Computed values

hexagonal Ga2La (P6/mmm, hexagonal) by PW91 -> elastic stiffness constant C13 34.25 GPa, elastic stiffness constant C33 101.7 GPa, elastic stiffness constant C44 52.24 GPa, Poisson's ratio from the Hill-averaged bulk and shear moduli 0.199, polycrystalline longitudinal sound velocity 4.632 km s⁻¹, transverse acoustic velocity vT in polycrystalline form 2.840 km s⁻¹
Ta3Nb3C2N (P3) by r2SCAN -> volume per atom 13.7 A^3/atom
In5PAs4 (I-4) by PBEsol -> formation energy from the elements -0.20 eV atom⁻¹
rock-salt scandium monobismuthide by PET-OMAD-S (machine-learned potential) -> polycrystalline shear modulus in the Voigt-Reuss-Hill approximation 35.04 GPa, VRH Young's modulus 87.70 GPa, elastic stiffness constant C11 146.4 GPa, elastic stiffness constant C12 15.00 GPa, elastic stiffness constant C44 22.37 GPa, Poisson's ratio from the Hill-averaged bulk and shear moduli 0.251
α-zirconium monosilicide (Pnma, orthorhombic) by r2SCAN -> volume per atom 17.7 A^3/atom [measured: volume 17.41 Å³/atom (diffraction)]
tetragonal AlScLa2O6 (P4/mmm, tetragonal) by r2SCAN (remark: doubtful: it includes the strain energy of another functional's geometry) -> formation energy from the elements -3.62 eV atom⁻¹
tausonite (strontium titanium trioxide), -2.4% uniaxial strain along [111] by PBEsol -> elastic strain energy 6.447 meV atom⁻¹, stress along the uniaxial loading direction (positive for tension) -7.085 GPa
trigonal RhRu5 (P-3m1, trigonal), -2.4% biaxial strain in the (0001) plane by AM05 -> volume per atom 12.9 A^3/atom
CuZnAlBi2 (Pmmm) by PBE+D3(BJ) -> volume per atom 23.0 A^3/atom
rhombohedral SnAl2BaO6 (R32, rhombohedral) by PBEsol -> volumetric mass density 6.090 g/cm³, average nearest-neighbor distance 2.002 Å, unit-cell edge length a 5.353 Å, length of lattice vector c 13.38 Å, average Sn-site bond length (3 nearest neighbors) 2.060 Å
trigonal SnGe3 (P3m1, trigonal), +1% biaxial strain in the (11-20) plane by r2SCAN -> volume per atom 26.2 A^3/atom
In2TeSe, sheet, +2.25% biaxial strain in its plane by PBEsol -> computed bandgap 1.07 eV